| formula | space group | case | functional | remark | magnetic moment per atom [μ_B/atom] | measured |
|---|---|---|---|---|---|---|
| HfZrVSe6 | P3m1 | sheet, 1 layer | DFT-LDA | - | 0.19 | - |
| AlNi₅ | C2/m, monoclinic | - | GGA-PBE | - | 0.14 | - |
| MnFeCo₂ | Immm, orthorhombic | (010) facet, 6.1 Å film | GGA-PBE | - | 2.41 | - |
| beta-FeB | - | - | GGA-PBE | - | 0.59 | net moment 0.55 μB/atom (from magnetic isotherms, on a polycrystal) |
| CaMnO3 | Pnma | (100) surface, 7.9 Å film | LAK | not the ground state | 0.60 | - |
| AgP₂VSe₆ | C2, monoclinic | sheet, 2 layers | DFT-LDA | - | 0.20 | - |
| RhCo | P-6m2 | (11-20) surface, 6.6 Å film | revPBE | - | 1.40 | - |
| C1b MnPtSb | - | (110) facet, 6.6 Å film | GGA-PBE | - | 1.35 | - |
| Mn₃Ge | Pm3̄m, cubic | (111) facet, 6.2 Å film | GGA-PBEsol | doubtful | 1.25 | - |
| VSnSe4 | P2/m | sheet, 1 layer | PBE+D3(BJ) | - | 0.16 | - |
| L10 NiPt | P4/mmm | - | GGA-PBEsol | doubtful | 0.47 | Ni0.5Pt0.5 (alloy, Fm-3m): saturation moment per atom 0.22 μB (average moment per atom) |
| Fe₃CoPdNi | Amm2, orthorhombic | - | GGA-PBEsol | - | 1.77 | - |
| L10 FePt | - | (110) facet, 11.4 Å film | GGA-PBE | - | 1.67 | - |
| FePtAs | P6̄2m, hexagonal | - | GGA-PBE | - | 0.92 | - |
| Bi2MnFeO6 | R3 | - | MS2 | doubtful: the run may have ended in a false, metastable or unconverged electronic or spin state | 0.30 | - |
| Ag | - | (0001) film, about 7 Å thick, with Ni for the outermost Ag | GGA-PBEsol | - | 0.44 | - |
| MnCoPd2 | Pmmm | (110) surface, 8.9 Å film | GGA-PBE | - | 1.65 | - |
| VCrO2Cl2 | - | sheet | PBE+D2 | - | 0.83 | - |
| L11 NiCu | - | (112̄0) facet, 3.8 Å film | GGA-PBE | - | 0.29 | - |
| Pt₂CoNi₅ | Immm, orthorhombic | - | GGA-PBEsol | doubtful | 0.72 | - |
| Zr₄CrN₅ | Immm, orthorhombic | (010) facet, 6.8 Å film | HSE06 hybrid DFT | - | 0.31 | - |
| RhCoAl₂ | P4/mmm, tetragonal | - | GGA-PBE | - | 0.07 | - |
| CrTiHfN3 | I4mm | - | DFT-LDA | - | 0.36 | - |
| Mn₂ZnAl | P4/mmm, tetragonal | (110) facet, 7.7 Å film | DFT-LDA | - | 1.45 | - |
| ordered FeGe₀.₅Si₀.₅ | P2₁, monoclinic | (100) facet, 4.6 Å film | GGA-PBE | - | 0.94 | - |
| FeCo2 | P-3m1 | (0001) surface, 12.3 Å film | DFT-LDA | - | 1.94 | - |
| RbFe2Bi2 | I4/mmm | - | GGA-PBE | - | 0.93 | - |
| VCrP₂Se₈ | C2, monoclinic | - | HSE06 hybrid DFT | - | 0.42 | - |
| Pt2Ni3Cu | - | (001) film, about 12 Å thick ({101} on the underlying tetragonal axes), with Ir for the outermost Ni | GGA-PBEsol | - | 0.19 | - |
| Co | - | (111) film, about 8 Å thick | GGA-PBE | - | 1.65 | - |
| Fe₅CoNi₄ | P2/m, monoclinic | - | WC | - | 1.68 | - |
| MnZnS₂ | P3m1, trigonal | - | HSE06 hybrid DFT | not the ground state | 1.25 | - |